DFT results

r²SCAN+rVV10 predicts that Sn8Si17O32S18 in P-3m1, trigonal has a ΔE_f of -2.1 eV atom⁻¹.
DFT (r2SCAN) gives RuSe2 (ruthenium diselenide) in I-42d, tetragonal a volume of 25 Å³/atom. Experimentally, RuSe2 (Pa-3) has a volume of 17.41 Å³/atom (diffraction).
hybrid DFT (HSE06) predicts that K4CdZnS4 in I-4 has a calculated direct gap E_g^dir of 3.21 eV.
r²SCAN+rVV10 gives Na2TiS3 in C2/m a calculated density of 2.74 g/cm3, an energy above the convex hull of competing phases of -45 meV/atom and a cohesive energy (E_coh) of 4.25 eV atom⁻¹.